DFT results

Compound	Symmetry	System	experiment	Theory	Remark	Result
In4B3P7	R3m	-	-	PET-MAD-S 1.6 (machine-learned potential)	-	wavenumber of the lowest-lying optical phonon at the Brillouin zone centre (negative if imaginary) 31.99 cm^-1
BaCaSn2O6	No. 123	-	-	rigid-ion Morse (force field)	-	K_0 156 GPa
ordered Sn0.25Si0.25Ge0.5	No. 6	-	-	DFT (PBE)	-	density of electronic states g(E) within roughly 0.4 eV on either side of the Fermi level 0.076 states/eV per atom
CaSnO3	No. 99	-	-	GW (G₀W₀@PBE)	-	calculated E_g (direct) 4.384 eV
ordered Si1.5Ge0.5C	No. 156	at 15 GPa	-	GFN1-xTB (tight binding)	-	density of electronic states g(E) within roughly 0.4 eV on either side of the Fermi level 0.138 states/eV per atom
Tl2VCS	P-6m2	-	-	HSE06 hybrid DFT	-	total magnetic moment per atom 0.20 Bohr magnetons per atom
L12 TiCo3	No. 221	-	-	DFT (PBEsol)	-	Debye characteristic temperature from elastic data 499.4 K
MnCoNi6	No. 166	at 8 GPa	-	DFT-LDA	-	total magnetic moment per atom 0.88 Bohr magnetons per atom
Sr2HfSnO6	P4/mmm	-	-	DFT (PBEsol)	-	calculated E_g (direct) 3.663 eV
TiIrSi4	No. 38	-	-	DFT-LDA	doubtful: it includes the strain energy of another functional's geometry	ΔH_f -0.37 eV atom⁻¹
La2ScIn9	No. 164	+2% biaxial strain in the (0001) plane	-	DFT (PBEsol)	doubtful	strain energy E_s 6.549 meV atom⁻¹
ordered MoS1.75Se0.25	No. 6	-3% biaxial strain in the (001) plane	-	PBE+D3(BJ)	-	volume 16.7 Å³ per atom
Ba2ZrTiO6	No. 123	-	-	PET-MAD-S 1.6 (machine-learned potential)	-	volume 13.8 Å³ per atom
cubic LaH2	-	-	-	r2SCAN meta-GGA	-	density of electronic states g(E) within roughly 0.2 eV on either side of the Fermi level 0.301 states/eV per atom; mean Fermi velocity ⟨v_F⟩ 5.378 10⁵ m/s
LaScAl2O6	Fm-3m	-	-	DFT (PBEsol)	-	harmonic mean of the directional hole effective masses 0.694 m₀; shear modulus (VRH average) 140.6 GPa; Young's modulus E in the Hill approximation 345.6 GPa; single-crystal elastic constant C11 386.2 GPa; single-crystal elastic constant C12 125.3 GPa
ScTaGe4	No. 22	+1.6% uniaxial strain along [100]	-	vdW-DF-cx	-	density of electronic states g(E) within roughly 0.2 eV on either side of the Fermi level 0.349 states/eV per atom
B2 KI	-	-	KI (Fm-3m): Young's modulus = 14 GPa; KI (NaCl structure, Fm-3m): shear modulus = 5.96 GPa (polycrystal, 298 K, Voigt-Reuss-Hill average of single-crystal constants, from single-crystal elastic constants); KI (rock salt, Fm-3m): Poisson's ratio = 0.288 (single crystal, 298 K, Hill average of single-crystal constants, ultrasonic pulse)	MS2	doubtful: the smearing may have much effect on the result	shear modulus (VRH average) 6.47 GPa; Young's modulus E in the Hill approximation 16.89 GPa; single-crystal elastic constant C11 31.50 GPa; single-crystal elastic constant C12 5.88 GPa; Poisson's ratio (Hill) 0.305
HfZrW2N4O4	No. 8	-	-	PBE0@PBE	-	calculated E_g (direct) 3.449 eV
ordered Sc0.5In0.5N	No. 166	+2% biaxial strain in the (0001) plane	-	DFT (PBEsol)	-	calculated E_g (direct) 2.194 eV
MgGeN2	No. 156	-1.5% biaxial strain in the (0001) plane	-	MACE-MPA-0+D3(BJ) (machine-learned potential)	-	wavenumber of the lowest-lying optical phonon at the Brillouin zone centre (negative if imaginary) 130.7 cm^-1
Ru2NiAl	No. 225	at 4 GPa	-	DFT (PBEsol)	-	volume 12.4 Å³ per atom
TiMoN2	No. 123	-	-	DFT (PBEsol)	without LO-TO splitting	top zone-centre optical mode 519 cm^-1
B2 AlPd	Pm-3m	+0.8% uniaxial strain along [110]	-	DFT (PBEsol)	-	volume 14.1 Å³ per atom
MgZnSSe	No. 156	-1% biaxial strain in the (0001) plane	-	MACE-MPA-0 (machine-learned potential)	-	strain energy E_s 1.548 meV atom⁻¹; half-trace of the in-plane stress tensor (compression negative) -1.065 GPa
beta-NaS	-	+3% biaxial strain in the (11-20) plane, other dimensions held	-	SCAN	-	electron effective mass 0.52 m₀
MnTe	No. 225	-	-	DFT (PBE)	not the ground state	total magnetic moment per atom 2.13 Bohr magnetons per atom
Cu2SSe	P3m1	at 10 GPa	-	DFT (PBEsol)	-	calculated band gap 0.00 eV
ZrSe2	P42/nmc	-	ZrSe2 (P-3m1): band gap = 1.18 eV	r2SCAN meta-GGA	-	calculated band gap 0.72 eV
LaInO3	No. 156	-	-	SevenNet-0 (machine-learned potential)	-	ΔH_f -2.40 eV atom⁻¹
GaAlSbAs	No. 160	-	-	MS2	-	ΔH_f -0.31 eV atom⁻¹
Fe6TeSe5	R3	at 4 GPa	-	DFT (PBE)	doubtful: the gap is so narrow that the bands may be crossed or inverted	calculated band gap 0.07 eV
Cu2InGaO4	No. 12	-1% uniaxial strain along [001]	-	r²SCANh+D4	-	calculated band gap 1.63 eV